DFT results

At the r2SCAN meta-GGA level, Mo3ReS8 (P-6m2) shows a DOS within ~0.4 eV of E_F of 0.206 states/eV per atom and a degree of spin polarisation around E_F of 44.03 %.
According to DFT-LDA, AuCu5Sn4Bi2 (Cm) (remark: doubtful: it includes the strain energy of another functional's geometry) has a formation enthalpy of -0.02 eV per atom.
According to PET-OMat-S (machine-learned potential), ZrTa2W3C6 (Cm) (-1.6% uniaxial strain along [010]) has a volume of 11.1 Å³ per atom.
At the DFT-LDA level, ordered Si0.5Ge0.5 (P-6m2) ((10-10) biaxial strain, ε = -1%) (remark: without LO-TO splitting) shows a highest optical phonon frequency at Γ of 485 cm^-1. Measurements on Si0.5Ge0.5 (diamond-type random alloy, Fd-3m) find a highest zone-centre phonon of 490 cm⁻¹ (film, 300 K, Raman scattering).